Simulation summary

DFT-r2SCAN run on MgNi [Pm-3m, cubic], non-spin-polarized finished: average volume per atom = 13.7 Å^3/atom
r²SCAN+U run on Ag3NiCl8 [R-3, rhombohedral] finished: average volume per atom = 23.7 Å^3/atom
r²SCAN+rVV10 run on NaPbI3 [R3c, rhombohedral] finished: average volume per atom = 40.1 Å^3/atom
DFT-r2SCAN run on K3TeBr [R-3, rhombohedral] finished: average volume per atom = 47.1 Å^3/atom
DFT-r2SCAN run on LiAl3P2S2 [F-43m, cubic] finished: average volume per atom = 19.9 Å^3/atom
DFT-r2SCAN run on Hf3Ni2Ru3B2 [Pbam, orthorhombic] finished: average volume per atom = 13.3 Å^3/atom
DFT-r2SCAN run on Np2Zr3Si4 [P21/c, monoclinic] finished: average volume per atom = 20.4 Å^3/atom
DFT-PBE run on BaNiO3 [P63mc, hexagonal] finished: average volume per atom = 13.7 Å^3/atom [experimental value: volume 13.20 Å³/atom (diffraction)]